r²SCAN predicts that ZrTi2O in Cmmm has a net magnetic moment μ of 0.0 Bohr magnetons per atom. rev-vdW-DF2 gives Li4H3 in R-3m a V/N of 10 Å^3/atom. r²SCAN predicts that Zn2Si2O3(PO4)2 in C2 has a computed smallest valence-to-conduction band separation at the same k-point of 5.39 eV. r²SCAN gives BaHf(BO3)2 in R-3 a G-modulus of 43 GPa and a Young modulus of 113 GPa. rev-vdW-DF2 gives SrPtN in P4_2/mmc a net magnetic moment μ of 0.0 Bohr magnetons per atom. r²SCAN predicts that Rb3IrO4 in I4/mmm has a V/N of 20 Å^3/atom. PBEsol gives CaSiN2 in I-42d an e_33,max of 1.48 C/m2, a piezoelectric charge coefficient d_33 along the direction of its maximum of 13.1 pC/N, a maximum longitudinal piezoelectric voltage coefficient of 78.5 mV m/N, a maximum shear piezoelectric coefficient of 58.5 pC/N, a d_h of 0.0 pC/N and a maximum thickness-extensional electromechanical coupling k_t² of 5.9 %. r2SCAN+rVV10 predicts that NaLaSb2 in P4/nmm has a ΔE_f of -0.9 eV per atom. r²SCAN predicts that CdZnGe2O6 in R-3 has a CBM effective mass of 0.25 m0. HSE06 gives MgZnO2 in R-3m a computed smallest valence-to-conduction band separation at the same k-point of 4.11 eV. Measurements on MgZnO2 (alloy, P63mc) find a band gap of 4.5 eV (film). r2SCAN+rVV10 gives PbAl2Te4 in I422 a ΔE_f of -0.5 eV per atom. BEEF-vdW against the same mixture predicts that PdAlO2 in R-3m (compare: mixture) has an E(compound) − E(competing-phase mixture) in BEEF-vdW of -10 meV/atom. HSE06 predicts that Li3Cd2InS4 in P-3m1 has a V/N of 21 Å^3/atom. r²SCAN gives RbCaIrH6 in P3m1 a maximum thickness-extensional electromechanical coupling k_t² of 0.2 %, an e_33,max of 0.08 C/m2, a largest transverse piezoelectric stress coefficient e31,f of a film clamped in plane of 0.18 C/m2, a largest ratio of the squared effective piezoelectric coefficient e31,f to the absolute permittivity of 0.5 GPa, a d_h of 2.5 pC/N and a lowest principal piezoelectric d coefficient (E ∥ polar axis) of 0.4 pC/N. r2SCAN+rVV10 predicts that Sc4AgC2I in R-3m has a V/N of 18 Å^3/atom. r²SCAN predicts that PaB6 in Pm-3m has a mass density of 7.32 g/cc, an E_compound − E_competing phases of 79 meV/atom, an E_coh of 6.59 eV per atom and a density of states at the Fermi level of 0.28 per eV per atom.